First-principles data

InGaSe3 in Cc, monoclinic by PET-OMAD-S (machine-learned potential) → cell volume per atom 26.4 A^3/atom
HfMoN in P4/nmm, tetragonal by DFT (PBEsol) → cell volume per atom 12.9 A^3/atom
YSeO3F in P21/m, monoclinic by SevenNet-0 (machine-learned potential) → cell volume per atom 17.2 A^3/atom
La4Ru4AlGa in C2 by r2SCAN meta-GGA → cell volume per atom 22.2 A^3/atom
Sb6TeO12 in R-3 by HSE06+D3 → cell volume per atom 16.7 A^3/atom
HoMn2Si2 in I4/mmm, tetragonal by r2SCAN meta-GGA → cell volume per atom 15.7 A^3/atom [measured: volume 15.93 Å³/atom (diffraction)]
Hg2AlGa3Se4 in Cm by PET-MAD-S 1.6 (machine-learned potential) → cell volume per atom 27.4 A^3/atom
Ag2HgSiSe4 in I-42m, tetragonal by HSE06 hybrid DFT → cell volume per atom 26.0 A^3/atom